compound, space group, theory, remark, result, measured
alpha-NbO2, No. 88, DFT (PBEsol), -, lattice constant a 13.632 Å; lattice constant c 5.995 Å, "a = 13.66, c = 5.964 Å (distorted rutile, tetragonal, neutron diffraction)"
LiGaS2, Pna21, r2SCAN meta-GGA, -, volume 20.1 Å³/atom, volume 20.01 Å³/atom (diffraction)
Cr2O3, R-3c, r²SCAN+rVV10, -, cohesive energy 5.70 eV per atom, cohesive energy 5.54 eV per atom (heats of formation)
normal spinel MgAl2O4, -, "PET-OMat, harmonic, on a structure that the potential relaxed and DFT didn't", without LO-TO splitting, highest zone-center phonon 734 cm-1, "highest zone-centre phonon 768 cm⁻¹ (cubic spinel, single crystal, confocal Raman)"